Computed values

PET-MAD-S 1.6+D3(BJ) (machine-learned potential) run on Li₂Y₂IBr₇ (Cm) finished: G_VRH = 8.51 GPa, polycrystalline Young's modulus (Hill) = 21.33 GPa, highest Gamma-point phonon wavenumber of the calculated cell = 284.0 1/cm, mixing enthalpy with respect to P2/m LiYI₄ and P2/m LiYBr₄ = 3.398 meV/atom, Poisson's ratio νH in the Hill approximation = 0.253
optB88-vdW run on La6P5S (C2/m), (010) surface, 12.6 Å film finished: work function Φ = 2.9 eV
r²SCAN run on CsKNaP (P-3m1), neutral K-on-Na antisite, 32-atom cell, from the pure elements finished: energy of formation = 0.4 eV
r²SCAN run on Sc6BiO12 (R-3) finished: calculated electronic band gap = 0.0 eV
GGA-PBEsol run on Sr₅MgIn₄ (P4/mmm) (remark: without LO-TO splitting) finished: top zone-centre optical mode = 160 1/cm
r²SCAN run on LaAlGeO₅ (C2/c), H_O center (3-fold site), 1/20 substitution finished: energy of substitution = 6.5 eV
r2SCAN+D4 run on La₂Cu₂Ga (P4/mbm), (101) face, t_film = 3.5 Å finished: work function Φ = 2.6 eV
GGA-PBEsol run on Al₂SbBi (I4̄2d), (110) face, t_film = 17.7 Å finished: VBM depth below vacuum = 4.6 eV
GGA-PBEsol run on weberite (Na₂MgAlF₇), Cl_F center (next to 1 Al), 1/28 substitution finished: energy of substitution = 2.5 eV
r²SCAN run on Sc3Pt2Au (P4/mmm) (remark: doubtful: the average over energy may be far from the value at the Fermi level itself, and can even change the other way) finished: electronic density of states near the Fermi level (within about 0.4 eV) = 0.588 states/eV per atom
GGA-PBEsol run on Hf₂TiZrO₈ (I4̄), neutral Zr_Hf center (8-fold site), 48-atom supercell, referenced to the pure elements finished: energy of formation = 0.1 eV
HSE run on Au₅In₂Sb₂ (P3̄m1), (112̄0) face, t_film = 6.1 Å finished: calculated electronic band gap = 0.0 eV
r2SCAN+D3(BJ) run on Sn₄S₄Se₃Te (Pm), neutral v_S center (site 4 of 4), 24 atoms/cell finished: average outward displacement of the defect's nearest neighbors = 0.041 Å, maximum displacement of a host atom from its unrelaxed position = 0.625 Å
HSE run on wolframite-type MgWO4 (P2/c), Mn substituting for W, 1 in 4 finished: calculated width of the largest electronic gap close to EF = 1.816 eV, calculated energy gap between occupied and unoccupied states = 1.765 eV, total magnetization of the cell = 1 Bohr magnetons, highest spin moment of any atom = 2.015 Bohr magnetons; vs experiment: MgWO4 (P2/c): optical gap = 4.17 eV (at an unstated temperature, by ultraviolet–visible spectroscopy, on a sample made by solid-state reaction)
rev-vdW-DF2 run on CrPtPd₆ (P4/mmm), Au_Pt center, 1/4 substitution (remark: doubtful: it includes the strain energy of another functional's geometry) finished: energy of substitution = -0.1 eV
r2SCAN+rVV10 run on Zr3PdCu2Al3 (P31m), neutral Zr-on-Al antisite, 27-atom cell finished: electronic density of states near the Fermi level (within about 0.4 eV) = 0.552 states/eV per atom